Relaxed structures from a DFT study of interstitial Au in SrBi2Ta2O9 (Cmc21)

They can include metastable forms and reference structures, such as a clean host or a free molecule. Learned potentials proposed many of the starting structures, and made any amorphous part.

A periodic cell (AuBi36O162Sr18Ta36, charge +4, atomic moments summing to 0.9 μB), relaxed in r2SCAN:
253
Lattice="12.5713 8.3291 0 12.5713 -8.3291 0 0 0 -16.6749" pbc="T T T"
Bi 7.55 -1.232 -16.296
Bi 5.004 1.554 -16.291
Bi 7.575 4.27 -16.296
Bi 17.565 4.336 -16.28
Bi 17.597 -1.359 -16.158
Bi 20.136 1.493 -16.183
O 10.416 -2.714 -15.512
O 14.668 -2.702 -15.514
O 2.141 0.092 -15.498
O 22.974 0.055 -15.513
O 10.458 2.844 -15.507
O 14.725 2.828 -15.492
O 10.796 -5.511 -15.404
O 14.254 -5.501 -15.388
O 10.853 0.04 -15.404
O 14.309 0.036 -15.386
O 10.883 5.593 -15.386
O 14.276 5.605 -15.398
O 6.298 -2.688 -15.132
O 18.891 -2.741 -15.074
O 6.269 0.084 -15.126
O 6.285 2.839 -15.094
O 18.835 2.857 -15.1
O 18.851 0.056 -15.046
O 12.542 -7.191 -14.11
O 12.56 -1.628 -14.082
O 16.534 -1.08 -14.066
O 8.602 -1.01 -14.114
O 21.168 1.723 -14.072
O 3.935 1.785 -14.067
O 12.594 3.91 -14.079
O 8.626 4.53 -14.075
O 16.53 4.556 -14.132
Ta 14.663 -6.919 -14
Sr 12.533 -4.157 -14.003
Ta 10.454 -1.38 -14.009
Ta 14.658 -1.389 -13.997
Sr 12.567 1.383 -13.974
Ta 23.044 1.385 -13.998
Ta 10.472 4.175 -13.998
Ta 14.676 4.174 -13.998
Sr 12.574 6.94 -13.97
Bi 5.034 -1.548 -13.554
Bi 7.539 1.229 -13.56
Bi 7.539 -4.329 -13.545
Bi 17.604 -4.332 -13.528
Bi 20.15 -1.577 -13.469
Bi 17.594 1.208 -13.488
O 10.446 -2.852 -12.73
O 14.661 -2.878 -12.738
O 2.088 -0.069 -12.726
O 23.037 -0.088 -12.721
O 10.479 2.697 -12.726
O 14.71 2.708 -12.709
O 10.856 -5.609 -12.62
O 14.213 -5.615 -12.617
O 10.853 -0.054 -12.621
O 14.282 -0.059 -12.613
O 10.883 5.492 -12.611
O 14.288 5.503 -12.613
O 6.303 -2.87 -12.381
O 6.285 -0.087 -12.352
O 18.843 -2.868 -12.304
O 18.895 -0.078 -12.288
O 6.306 2.693 -12.332
O 18.845 2.687 -12.337
O 8.606 -4.553 -11.322
O 16.502 -4.598 -11.348
Ta 14.643 -4.211 -11.261
O 12.559 -3.927 -11.285
O 3.965 -1.758 -11.325
O 21.195 -1.789 -11.322
O 8.616 1.019 -11.325
O 16.533 0.997 -11.305
O 12.579 1.626 -11.288
O 12.572 7.164 -11.269
Sr 12.55 -6.968 -11.198
Ta 10.46 -4.18 -11.226
Ta 2.112 -1.397 -11.226
Sr 12.555 -1.4 -11.22
Ta 10.468 1.378 -11.236
Ta 14.679 1.371 -11.22
Sr 12.591 4.154 -11.199
Ta 10.482 6.917 -11.219
Bi 7.612 -1.187 -10.842
Bi 5.015 1.616 -10.808
Bi 20.13 1.559 -10.822
Bi 17.609 4.374 -10.788
Bi 17.599 -1.219 -10.744
Bi 7.552 4.35 -10.737
O 14.7 -2.719 -9.982
O 10.445 -2.705 -9.942
O 10.882 0.044 -9.857
O 2.122 0.07 -9.943
O 23.008 0.061 -9.941
O 10.46 2.837 -9.927
O 14.683 2.825 -9.915
O 10.851 -5.508 -9.843
O 14.265 -5.505 -9.841
O 14.274 0.037 -9.84
O 10.87 5.59 -9.834
O 14.308 5.591 -9.834
O 6.318 -2.626 -9.665
O 6.326 0.11 -9.594
O 18.848 2.845 -9.584
O 18.847 -2.682 -9.536
O 18.885 0.105 -9.539
O 6.287 2.861 -9.547
O 16.525 -1.027 -8.572
O 8.637 -0.947 -8.576
O 12.557 -7.18 -8.539
Ta 14.672 -6.911 -8.455
O 12.583 -1.618 -8.514
Ta 10.463 -1.361 -8.459
Ta 14.69 -1.44 -8.52
Sr 12.548 1.416 -8.514
O 3.955 1.768 -8.53
O 21.198 1.796 -8.52
O 12.576 3.943 -8.488
O 16.565 4.529 -8.52
O 8.618 4.563 -8.509
Ta 10.487 -6.935 -8.448
Sr 12.553 -4.156 -8.432
Ta 10.477 4.185 -8.448
Ta 14.719 4.188 -8.446
Sr 12.584 6.944 -8.438
Bi 5.142 -1.324 -8.241
Bi 7.669 -4.398 -8.07
Bi 17.673 1.294 -8.093
Bi 17.558 -4.327 -7.973
Bi 20.099 -1.555 -7.976
Bi 7.555 1.315 -8.035
O 14.676 -2.853 -7.179
O 10.464 -2.825 -7.161
O 2.066 -0.057 -7.171
O 23.055 -0.067 -7.151
O 10.881 -5.591 -7.07
O 14.259 -5.6 -7.065
O 14.319 -0.07 -7.075
O 10.885 -0.011 -7.061
O 10.493 2.719 -7.145
O 14.708 2.712 -7.13
O 10.86 5.524 -7.056
O 6.457 -2.65 -6.999
O 14.315 5.498 -7.045
O 18.874 2.746 -6.87
O 6.276 0.029 -6.843
O 6.323 2.773 -6.767
O 18.792 -2.81 -6.748
O 18.843 -0.029 -6.741
O 8.605 -4.561 -5.839
O 16.519 -4.547 -5.803
O 21.16 -1.726 -5.77
O 3.984 -1.632 -5.83
Ta 14.511 1.28 -5.772
Ta 10.449 -4.188 -5.677
Ta 14.666 -4.183 -5.668
O 12.573 -3.937 -5.717
Sr 12.525 -1.461 -5.682
Ta 2.071 -1.363 -5.686
Ta 22.995 -1.406 -5.672
O 8.584 1.097 -5.746
Ta 10.42 1.38 -5.674
O 12.611 1.673 -5.701
Sr 12.55 4.207 -5.699
Bi 17.656 4.814 -5.665
O 12.603 7.134 -5.699
Sr 12.559 -6.948 -5.645
O 16.54 1.147 -5.529
Bi 20.048 1.534 -5.258
Bi 7.473 4.296 -5.253
Bi 17.637 -1.258 -5.187
Bi 7.596 -1.115 -5.222
Bi 5.006 1.565 -5.205
O 10.445 -2.708 -4.397
O 14.732 -2.703 -4.388
O 2.106 0.071 -4.384
O 23.051 0.058 -4.386
O 10.481 2.836 -4.373
O 10.834 -5.509 -4.289
O 14.286 -5.504 -4.279
O 10.876 0.046 -4.31
O 14.248 0.004 -4.308
O 14.718 2.75 -4.312
O 10.834 5.588 -4.276
O 14.38 5.583 -4.273
Au 16.711 2.629 -4.165
O 6.288 -2.604 -4.141
O 18.718 2.818 -4.088
O 18.82 -2.719 -3.996
O 6.258 0.112 -4.004
O 6.292 2.859 -3.997
O 18.875 0.053 -3.941
O 12.565 -7.156 -2.96
O 12.569 -1.643 -2.971
O 8.611 -0.993 -3.039
O 3.95 1.75 -3.005
O 21.16 1.759 -3.019
O 12.613 3.905 -3.044
O 16.527 4.249 -2.964
Ta 14.666 -6.926 -2.881
Sr 12.55 -4.186 -2.874
Ta 10.446 -1.382 -2.901
Ta 14.61 -1.393 -2.886
O 16.512 -0.976 -2.869
Sr 12.54 1.372 -2.866
Ta 23.004 1.398 -2.897
Ta 10.44 4.172 -2.887
O 8.602 4.482 -2.89
Sr 12.542 7.008 -2.893
Ta 14.525 4.236 -2.807
Bi 7.513 -4.44 -2.353
Bi 17.586 -4.365 -2.399
Bi 20.203 -1.712 -2.361
Bi 5.096 -1.548 -2.431
Bi 7.517 1.235 -2.428
Bi 17.664 0.866 -2.157
O 14.644 -2.86 -1.609
O 10.44 -2.84 -1.621
O 2.1 -0.078 -1.606
O 23.016 -0.088 -1.618
O 10.544 2.702 -1.602
O 14.592 2.728 -1.565
O 10.842 -5.61 -1.512
O 14.276 -5.604 -1.491
O 10.861 -0.05 -1.511
O 14.233 -0.045 -1.514
O 10.944 5.484 -1.523
O 14.256 5.53 -1.483
O 18.874 -2.974 -1.198
O 6.292 -2.918 -1.249
O 6.275 -0.132 -1.25
O 18.815 2.546 -1.218
O 6.264 2.627 -1.207
O 18.988 -0.282 -1.048
O 8.584 -4.549 -0.31
O 16.508 0.947 -0.277
O 16.516 -4.54 -0.182
O 12.528 -3.945 -0.171
O 21.241 -1.891 -0.25
O 3.948 -1.782 -0.213
O 8.601 1.03 -0.206
O 12.571 7.193 -0.158
Sr 12.546 -6.935 -0.099
Ta 10.454 -4.182 -0.122
Ta 14.667 -4.184 -0.104
Ta 2.117 -1.364 -0.073
Sr 12.551 -1.415 -0.082
Ta 10.441 1.363 -0.105
Ta 14.607 1.373 -0.102
O 12.588 1.595 -0.123
Ta 10.504 6.919 -0.109
Sr 12.548 4.136 -0.028

A periodic cell (AuBi36O162Sr18Ta36, charge +5), relaxed in r2SCAN:
253
Lattice="12.5713 8.3291 0 12.5713 -8.3291 0 0 0 -16.6749" pbc="T T T"
Bi 5.001 1.54 -16.364
Bi 7.528 4.223 -16.444
Bi 7.547 -1.191 -16.323
Bi 17.633 -1.224 -16.287
Bi 20.157 1.597 -16.29
Bi 17.579 4.367 -16.334
O 10.442 -2.716 -15.479
O 14.68 -2.712 -15.504
O 2.197 0.081 -15.508
O 23.027 0.06 -15.502
O 10.476 2.828 -15.503
O 14.718 2.857 -15.522
O 10.899 -5.516 -15.412
O 14.262 -5.501 -15.407
O 10.852 0.033 -15.399
O 14.268 0.041 -15.396
O 10.898 5.591 -15.402
O 14.268 5.603 -15.397
O 18.933 -2.744 -15.18
O 6.321 -2.716 -15.093
O 6.237 0.069 -15.098
O 18.912 0.054 -15.063
O 6.285 2.823 -15.136
O 18.823 2.84 -15.052
O 12.612 -7.196 -14.097
O 8.592 -0.981 -14.113
O 21.209 1.821 -14.149
O 12.59 3.891 -14.088
O 8.665 4.535 -14.113
O 16.55 4.561 -14.114
Ta 10.459 -6.918 -14.016
Ta 14.644 -6.937 -14.03
Sr 12.563 -4.142 -14.035
O 12.541 -1.62 -14.033
Ta 10.436 -1.378 -14.001
Ta 14.669 -1.372 -14.039
O 16.522 -0.98 -14.026
Sr 12.56 1.367 -14.017
O 3.932 1.908 -14.049
Ta 10.558 4.149 -14.014
Ta 14.709 4.213 -14.043
Sr 12.581 6.955 -14.009
Bi 20.388 -1.767 -13.849
Bi 17.55 -4.428 -13.586
Bi 7.508 -4.217 -13.62
Bi 7.515 1.236 -13.581
Bi 17.729 1.252 -13.569
Bi 5.034 -1.508 -13.546
O 14.723 2.699 -12.765
O 10.334 -2.85 -12.702
O 14.679 -2.838 -12.709
O 2.155 -0.056 -12.729
O 23.064 -0.059 -12.73
O 10.497 2.699 -12.715
O 10.947 5.498 -12.653
O 10.9 -5.595 -12.644
O 14.209 -5.595 -12.622
O 14.3 -0.078 -12.6
O 10.831 -0.034 -12.607
O 14.314 5.495 -12.62
O 18.969 -2.623 -12.413
O 6.326 -2.775 -12.322
O 6.24 -0.015 -12.319
O 19.384 0.299 -12.257
O 6.3 2.745 -12.343
O 18.82 2.832 -12.297
O 16.495 -4.52 -11.363
O 21.314 -1.921 -11.397
O 8.633 -4.762 -11.29
Ta 14.65 -4.247 -11.257
O 12.509 -3.889 -11.329
O 3.973 -1.718 -11.3
O 16.507 0.945 -11.335
O 8.57 1.112 -11.282
Ta 14.602 1.487 -11.267
O 12.622 1.615 -11.277
O 12.616 7.162 -11.33
Sr 12.561 -6.991 -11.234
Ta 10.551 -4.188 -11.229
Ta 2.095 -1.386 -11.226
Sr 12.528 -1.374 -11.234
Ta 10.409 1.369 -11.227
Sr 12.579 4.18 -11.208
Ta 10.524 6.912 -11.249
Au 19.048 -1.192 -10.993
Bi 16.287 -1.202 -10.916
Bi 7.49 -1.188 -10.755
Bi 5.05 1.566 -10.757
Bi 19.996 1.911 -10.691
Bi 7.665 4.164 -10.691
Bi 17.483 4.505 -10.728
O 14.635 -2.723 -9.977
O 23.067 0.041 -9.965
O 10.515 2.836 -9.954
O 14.718 2.871 -9.956
O 10.944 -5.516 -9.863
O 10.412 -2.733 -9.931
O 14.358 -0.03 -9.934
O 2.071 0.087 -9.942
O 14.219 -5.511 -9.839
O 10.842 0.035 -9.844
O 10.926 5.588 -9.842
O 14.288 5.608 -9.841
O 18.948 -2.691 -9.697
O 19.228 0.186 -9.605
O 6.268 -2.612 -9.542
O 6.242 0.117 -9.531
O 6.317 2.857 -9.524
O 18.719 2.992 -9.486
O 21.203 1.85 -8.859
O 16.455 -1.07 -8.737
O 8.639 4.452 -8.607
O 16.516 4.615 -8.554
O 12.506 -7.19 -8.468
Ta 10.496 -6.949 -8.481
O 12.585 -1.623 -8.543
O 8.575 -1.029 -8.496
O 3.935 1.784 -8.519
O 12.599 3.92 -8.516
Ta 10.517 4.175 -8.45
Ta 14.676 -6.927 -8.435
Sr 12.533 -4.173 -8.396
Ta 10.401 -1.372 -8.445
Ta 14.549 -1.408 -8.356
Sr 12.553 1.401 -8.433
Ta 14.675 4.198 -8.418
Sr 12.578 6.947 -8.426
Bi 17.548 -4.358 -7.898
Bi 7.488 -4.242 -7.869
Bi 5.004 -1.5 -7.944
Bi 7.515 1.239 -7.949
Bi 20.209 -1.605 -7.795
Bi 17.572 1.216 -7.829
O 14.683 -2.88 -7.173
O 10.469 -2.835 -7.162
O 2.098 -0.079 -7.176
O 22.887 -0.067 -7.191
O 10.514 2.698 -7.169
O 14.721 2.692 -7.195
O 10.746 -5.607 -7.076
O 14.237 -5.613 -7.059
O 10.874 -0.051 -7.065
O 14.272 -0.056 -7.057
O 10.844 5.506 -7.072
O 14.263 5.506 -7.037
O 18.853 -2.923 -6.765
O 18.886 -0.133 -6.776
O 6.259 -2.825 -6.74
O 6.257 -0.071 -6.738
O 6.266 2.663 -6.746
O 18.821 2.683 -6.742
O 16.496 -4.556 -5.811
O 12.552 -3.949 -5.759
O 21.177 -1.805 -5.772
O 16.527 1.011 -5.849
O 12.512 7.203 -5.773
O 8.568 -4.476 -5.737
Ta 10.434 -4.174 -5.658
O 3.94 -1.734 -5.714
Ta 2.101 -1.393 -5.652
O 8.611 1.04 -5.746
Ta 10.45 1.371 -5.67
O 12.619 1.625 -5.737
Ta 10.488 6.944 -5.656
Sr 12.538 -6.934 -5.64
Ta 14.636 -4.203 -5.639
Sr 12.529 -1.404 -5.595
Ta 14.645 1.407 -5.642
Sr 12.546 4.158 -5.636
Bi 7.53 -1.227 -5.175
Bi 5.015 1.517 -5.176
Bi 17.599 -1.251 -5.121
Bi 20.115 1.569 -5.101
Bi 7.535 4.274 -5.147
Bi 17.561 4.343 -5.12
O 10.457 -2.698 -4.383
O 14.659 -2.705 -4.406
O 2.06 0.089 -4.394
O 22.993 0.085 -4.398
O 10.479 2.853 -4.398
O 14.731 2.877 -4.407
O 10.839 -5.499 -4.285
O 14.258 -5.506 -4.265
O 10.869 0.056 -4.281
O 14.314 0.058 -4.279
O 10.847 5.609 -4.276
O 14.236 5.619 -4.277
O 6.302 -2.687 -3.964
O 18.849 -2.705 -3.981
O 6.258 0.076 -3.972
O 18.872 0.081 -3.966
O 6.272 2.843 -3.974
O 18.817 2.874 -3.946
O 12.567 -1.616 -2.953
O 16.535 -1.054 -2.994
O 8.607 -0.985 -2.979
O 3.933 1.765 -2.962
O 21.168 1.765 -2.988
O 12.584 3.914 -2.964
O 8.611 4.508 -2.961
O 16.51 4.582 -2.996
O 12.541 -7.176 -2.944
Ta 10.459 -6.929 -2.875
Ta 14.659 -6.933 -2.877
Sr 12.542 -4.15 -2.855
Ta 10.454 -1.373 -2.88
Ta 14.672 -1.382 -2.881
Sr 12.565 1.384 -2.854
Ta 10.466 4.167 -2.885
Ta 14.653 4.189 -2.879
Sr 12.559 6.957 -2.856
Bi 7.523 -4.33 -2.392
Bi 17.558 -4.345 -2.42
Bi 5.019 -1.554 -2.412
Bi 20.117 -1.58 -2.397
Bi 7.539 1.201 -2.428
Bi 17.602 1.202 -2.348
O 14.68 -2.864 -1.622
O 10.423 -2.842 -1.597
O 2.126 -0.087 -1.615
O 23.014 -0.079 -1.609
O 10.471 2.701 -1.604
O 14.702 2.695 -1.623
O 10.829 -5.591 -1.501
O 14.246 -5.608 -1.5
O 14.295 -0.057 -1.502
O 10.863 -0.049 -1.5
O 10.883 5.503 -1.507
O 14.271 5.501 -1.492
O 18.844 -2.908 -1.227
O 6.297 -2.848 -1.201
O 6.251 -0.063 -1.194
O 18.872 -0.131 -1.186
O 6.273 2.683 -1.208
O 18.837 2.688 -1.178
O 16.511 -4.567 -0.22
O 12.556 -3.914 -0.181
O 3.952 -1.815 -0.189
O 21.2 -1.809 -0.164
O 8.606 1.012 -0.193
O 16.534 0.976 -0.175
O 12.584 1.607 -0.168
O 12.594 7.195 -0.163
Sr 12.549 -6.947 -0.102
O 8.6 -4.567 -0.124
Ta 10.458 -4.177 -0.099
Ta 14.662 -4.188 -0.122
Sr 12.56 -1.394 -0.098
Ta 10.463 1.361 -0.111
Ta 14.682 1.377 -0.112
Sr 12.575 4.135 -0.107
Ta 10.473 6.913 -0.11
Ta 14.673 6.934 -0.119

A periodic cell (AuBi36O162Sr18Ta36, charge -1), relaxed in r2SCAN:
253
Lattice="12.5713 8.3291 0 12.5713 -8.3291 0 0 0 -16.6749" pbc="T T T"
Bi 7.53 -1.214 -16.299
Bi 17.578 -1.211 -16.309
Bi 20.091 1.512 -16.294
Bi 5.028 1.564 -16.31
Bi 7.55 4.348 -16.302
Bi 17.56 4.332 -16.275
O 10.443 -2.713 -15.509
O 14.671 -2.689 -15.529
O 2.103 0.092 -15.524
O 23.026 0.058 -15.476
O 10.47 2.834 -15.504
O 14.652 2.875 -15.52
O 10.866 -5.505 -15.4
O 14.254 -5.489 -15.398
O 10.862 0.036 -15.4
O 14.221 0.06 -15.386
O 10.873 5.598 -15.406
O 14.231 5.615 -15.377
O 6.298 -2.71 -15.096
O 18.846 -2.676 -15.109
O 6.26 0.086 -15.112
O 18.859 0.08 -15.105
O 6.305 2.866 -15.127
O 18.84 2.854 -15.101
O 12.567 -7.171 -14.08
O 12.555 -1.646 -14.076
O 8.614 -1.02 -14.099
O 16.496 -1.006 -14.139
O 3.942 1.779 -14.127
O 21.189 1.762 -14.094
O 12.552 3.922 -14.058
O 8.604 4.546 -14.132
O 16.499 4.554 -14.1
Ta 10.467 -6.922 -13.998
Ta 14.663 -6.93 -14.013
Sr 12.563 -4.158 -13.979
Ta 10.463 -1.382 -14.008
Ta 14.649 -1.366 -14.023
Sr 12.536 1.408 -13.995
Ta 10.46 4.194 -13.992
Ta 14.645 4.186 -14.002
Sr 12.536 6.96 -13.955
Bi 7.519 -4.346 -13.555
Bi 17.62 -4.348 -13.536
Bi 5.013 -1.56 -13.533
Bi 20.106 -1.555 -13.53
Bi 7.54 1.214 -13.519
Bi 17.57 1.232 -13.545
O 10.456 -2.861 -12.728
O 14.675 -2.849 -12.745
O 2.109 -0.081 -12.75
O 23.035 -0.044 -12.696
O 10.439 2.705 -12.725
O 14.678 2.692 -12.748
O 10.873 -5.6 -12.594
O 14.274 -5.598 -12.623
O 10.862 -0.056 -12.616
O 14.252 -0.055 -12.62
O 10.83 5.519 -12.616
O 14.238 5.492 -12.614
O 18.81 -0.122 -12.376
O 18.784 2.724 -12.37
O 6.305 -2.861 -12.342
O 18.851 -2.863 -12.329
O 6.274 -0.114 -12.343
O 6.316 2.692 -12.341
O 3.936 -1.81 -11.39
O 8.619 -4.561 -11.306
O 16.552 -4.52 -11.345
Ta 14.702 -4.176 -11.255
O 12.576 -3.934 -11.271
O 21.18 -1.71 -11.28
O 8.612 1.011 -11.344
O 16.508 1.006 -11.342
O 12.558 1.633 -11.304
O 12.577 7.204 -11.287
Sr 12.553 -6.932 -11.159
Ta 10.456 -4.174 -11.216
Sr 12.563 -1.397 -11.213
Ta 23.03 -1.32 -11.152
Ta 10.458 1.376 -11.229
Ta 14.66 1.382 -11.243
Sr 12.538 4.172 -11.21
Ta 14.67 6.931 -11.228
Bi 7.515 -1.246 -10.789
Bi 17.587 -1.23 -10.78
Bi 20.131 1.502 -10.789
Bi 7.553 4.347 -10.757
Bi 17.602 4.301 -10.807
Bi 4.998 1.56 -10.708
O 10.456 -2.665 -9.977
O 14.691 -2.703 -9.954
O 2.24 0.059 -9.971
O 14.665 2.854 -9.965
O 14.34 -5.506 -9.871
O 23.068 0.084 -9.866
O 10.443 2.851 -9.949
O 10.854 -5.449 -9.756
O 10.857 0.059 -9.829
O 14.274 0.057 -9.847
O 10.874 5.6 -9.843
O 14.251 5.611 -9.84
O 6.266 -2.681 -9.616
O 18.827 -2.704 -9.561
O 6.272 0.082 -9.575
O 18.862 0.057 -9.582
O 18.828 2.825 -9.602
O 6.323 2.861 -9.554
O 21.129 1.631 -8.813
O 12.685 -7.233 -8.618
Sr 12.737 -4.079 -8.556
O 16.532 -0.993 -8.557
O 3.986 1.777 -8.609
O 16.505 4.547 -8.576
O 8.616 4.551 -8.56
O 12.587 -1.592 -8.524
Ta 10.456 -1.374 -8.454
Ta 14.683 -1.351 -8.456
O 8.616 -1.027 -8.515
Ta 2.093 1.383 -8.454
O 12.559 3.92 -8.515
Ta 10.465 4.185 -8.454
Ta 14.663 4.181 -8.464
Sr 12.569 1.397 -8.431
Sr 12.54 6.978 -8.432
Ta 10.409 -6.746 -8.283
Bi 7.56 -4.452 -8.03
Bi 17.613 -4.332 -7.994
Bi 5.01 -1.602 -8.028
Bi 20.105 -1.544 -8
Bi 7.51 1.216 -8.007
Bi 17.599 1.187 -7.987
O 10.523 -2.903 -7.211
O 14.708 -2.835 -7.176
O 10.454 2.715 -7.168
O 14.691 2.708 -7.181
O 11.593 -5.595 -7.124
O 14.401 -5.593 -7.064
O 2.143 -0.071 -7.149
O 10.865 -0.058 -7.054
O 14.287 -0.037 -7.066
O 23.092 0.031 -7.111
O 10.857 5.533 -7.074
O 14.263 5.5 -7.065
O 9.36 -5.576 -6.877
O 6.238 -2.895 -6.838
O 18.848 -2.855 -6.79
O 18.873 -0.097 -6.778
O 6.197 -0.038 -6.811
O 18.855 2.649 -6.785
O 6.315 2.709 -6.779
Ta 10.693 -4.346 -5.867
O 3.94 -1.833 -5.766
O 21.196 -1.727 -5.792
O 8.622 1.018 -5.755
O 16.525 1.006 -5.778
O 12.576 1.639 -5.759
O 16.59 -4.482 -5.73
Ta 14.733 -4.169 -5.672
O 12.651 -3.882 -5.683
Sr 12.589 -1.389 -5.659
Ta 23.038 -1.386 -5.668
Ta 10.479 1.379 -5.672
Ta 14.682 1.388 -5.67
Sr 12.559 4.161 -5.656
Ta 14.675 6.902 -5.667
O 12.585 7.157 -5.729
Sr 12.723 -7.038 -5.598
Bi 17.59 -1.235 -5.197
Bi 7.493 -1.089 -5.22
Bi 5.014 1.607 -5.196
Bi 7.535 4.344 -5.212
Bi 17.544 4.389 -5.203
Bi 20.061 1.585 -5.146
Au 8.265 -3.859 -5.003
O 10.672 -2.721 -4.406
O 14.725 -2.682 -4.398
O 2.153 0.058 -4.383
O 10.462 2.851 -4.393
O 14.697 2.864 -4.397
O 10.91 -5.57 -4.348
O 14.327 -5.497 -4.282
O 23.032 0.036 -4.337
O 10.907 0.06 -4.292
O 14.279 0.065 -4.279
O 10.865 5.6 -4.295
O 14.256 5.596 -4.271
O 18.845 -2.68 -4.007
O 6.188 -2.602 -4.016
O 18.85 0.061 -3.973
O 6.228 0.16 -3.97
O 6.307 2.897 -4.004
O 18.7 2.789 -3.896
O 8.641 -1.02 -3.095
O 12.608 -7.191 -2.96
Ta 10.482 -1.43 -2.976
O 16.538 -1.014 -3.001
O 3.965 1.788 -2.969
O 12.568 3.912 -2.953
O 8.616 4.546 -3.002
O 16.494 4.586 -2.968
Ta 10.478 -6.923 -2.893
Sr 12.575 -4.14 -2.917
O 12.615 -1.595 -2.898
Ta 14.682 -1.376 -2.891
Ta 2.121 1.393 -2.87
Sr 12.567 1.375 -2.855
O 21.203 1.764 -2.896
Ta 10.458 4.178 -2.893
Ta 14.655 4.172 -2.877
Sr 12.563 6.945 -2.866
Bi 17.604 -4.332 -2.42
Bi 4.99 -1.566 -2.397
Bi 20.096 -1.555 -2.415
Bi 7.54 1.22 -2.398
Bi 17.579 1.207 -2.434
Bi 7.515 -4.4 -2.264
O 14.708 -2.866 -1.627
O 10.435 -2.842 -1.616
O 2.144 -0.089 -1.611
O 23.065 -0.042 -1.581
O 10.437 2.719 -1.606
O 14.705 2.69 -1.614
O 10.91 -5.579 -1.53
O 14.269 -5.609 -1.494
O 10.839 -0.05 -1.524
O 14.328 -0.047 -1.485
O 10.865 5.518 -1.512
O 14.247 5.495 -1.484
O 6.257 -2.863 -1.178
O 18.843 -2.871 -1.222
O 6.283 -0.104 -1.215
O 18.864 -0.096 -1.21
O 6.296 2.68 -1.228
O 18.777 2.633 -1.129
O 8.632 -4.572 -0.222
O 16.521 -4.551 -0.196
O 12.56 -3.906 -0.19
O 3.927 -1.799 -0.155
O 21.192 -1.756 -0.208
O 8.602 1.006 -0.197
O 12.564 1.616 -0.203
O 12.568 7.192 -0.179
Sr 12.565 -6.95 -0.093
Ta 10.496 -4.167 -0.126
Ta 14.676 -4.175 -0.115
Sr 12.553 -1.379 -0.127
O 16.517 0.991 -0.095
Ta 10.46 1.352 -0.131
Ta 14.678 1.375 -0.098
Sr 12.541 4.137 -0.083
Ta 10.47 6.933 -0.109
Ta 14.653 6.92 -0.096
